Calculated properties

crystal  symmetry  system  method  remark  theoretical band gap [eV]  lab value
tetradymite-type Sb2SeTe2  R-3m, No. 166  2D form, 1 layer  revPBE  -  0.7  bulk Sb2SeTe2 (R-3m): band gap 0.34 eV (296 K, optical transmission)
scheelite-type AgReO4(001)  -  11.3 Å film  HSE06@PBE  -  3.7  -
1T-SnSe2  P-3m1  sheet, 4 layers  HSEsol  -  1.1  bulk SnSe2 (P-3m1): band gap 1.03 eV
Al2Se3 (aluminum selenide)  Cc, No. 9  (010) face, 10.0 Å film  PBE0@PBE  -  3.5  bulk Al2Se3 (α, monoclinic, Cc): band gap 3.1 eV
SiS2-type BeCl2  -  -  HSE06@PBE  -  7.9  -
SnPtS2Se2  P2/m, No. 10  2D form, 1 layer  HSE06@PBE  -  2.0  -
GeBiSbTe4  R3m  -  rev-vdW-DF2  -  0.4  GeBiSbTe4 (trigonal, R-3m): band gap 0.2 eV
ordered PbGe0.5Si0.5O4  C2/m, No. 12  -  r2SCAN  doubtful  0.3  -
ordered Ga0.5Al0.5N  -  thin film exposing the (11-20) face, about 8 Å thick, with In for the outermost Al  GLLB-SC  -  2.9  -
TaSTe  R3m, No. 160  2D form, 2 layers  optB86b-vdW  -  0.0  -
γ-InSe  R3m  sheet, 2 layers  HSE06@PBE  -  1.7  InSe (R3m): band gap 1.62 eV (nanostructure, 4 layers, 300 K, Photoluminescence)
LiZnSb (lithium zinc antimonide)  F-43m, No. 216  -  HSE06@PBE  -  1.4  -
ordered Sb2S0.5SeTe1.5  Cm, No. 8  2D form, 1 layer  HSEsol  -  1.1  -
In3Al3SbP2As3(10-10)  P31m, No. 157  12.4 Å film  HSE06@PBE  -  1.7  -
ordered Mo0.5W0.5STe  -  2D form  PBE0@PBE  -  2.2  -
YSc2N3 (yttrium scandium nitride)  P-3m1, No. 164  -  r2SCAN  -  0.3  -
beta-Ge3N4(0001)  -  7.7 Å film  PBEsol  -  0.8  -
MoReS4 (molybdenum rhenium sulfide)  Pm, No. 6  -  LDA  -  0.0  -
Pb2SeS  -  sheet  HSE06@PBE  -  1.8  -
ordered GaTe0.5Se0.5  P6_3mc, No. 186  2D form, 1 layer  r2SCAN+D3(BJ)  -  1.7  GaTe0.5Se0.5 (alloy, monoclinic, C2/m): band gap 1.8 eV (nanostructure, photoluminescence)
Li4NCl(11-20)  R-3m, No. 166  5.4 Å film  HSE06@PBE  -  2.3  -
argutite (GeO2)  -  (001) face, 7.3 Å film  HSE06@PBE  -  2.0  bulk GeO2 (rutile, P42/mnm): band gap 4.68 eV
NaH  Fm-3m  -  LDA (VWN)  -  3.4  -
MnSnH3  Cmcm  -  PBE+D3(BJ)  -  0.0  -